compound; space group; case; expt.; theory; remark; result
CoAl; C2/m; -1% biaxial strain in the (010) plane; -; DFT (PBE); -; atomic volume 12.0 Å3/atom
tetragonal GaIn5Sb6; P-4m2; -; -; DFT-LDA; doubtful: it includes the strain energy of another functional's geometry; heat of formation -0.09 eV/atom
trigonal GeSi3; P3m1; ε_[0001] = +1.6%, uniaxial; Si0.75Ge0.25 (diamond-type random alloy, Fd-3m): highest zone-centre phonon 502 cm⁻¹ (film, 300 K, Raman scattering); DFT (PBEsol); without LO-TO splitting; highest-frequency Γ mode without LO–TO splitting 485 cm^-1
L12 Pd3Ti; -; -; -; rSCAN; -; calculated band gap 0.00 eV